Crystal & Space group & Case & Method & Result & experiment \\
\hline
CuFSeSr & P4/nmm, No. 129 & - & HSE06 & computed smallest direct gap 2.436 eV & CuFSeSr (P4/nmm): band gap = 2.8 eV (film, UV-vis-NIR optical transmission) \\
La$_2$Se$_5$Sn(100) & Pbam, No. 55 & 12.1 Å slab & r2SCAN & surface formation energy 0.4 J/m² & - \\
MoRh$_5$V$_4$ & P4/mmm, No. 123 & - & AM05 & DOS near E$_F$ (about ±0.4 eV) 1.028 states/eV per atom & - \\
CdMgS$_8$Zn$_6$ & P$\bar{4}$2m, No. 111 & neutral vacancy on the sulfur sublattice (next to 1 Mg and 3 Zn), calculated in a cell of 32 atoms & SCAN+rVV10 & computed largest energy gap near the Fermi level 2.278 eV; computed gap between the highest occupied and lowest unoccupied levels 2.278 eV & - \\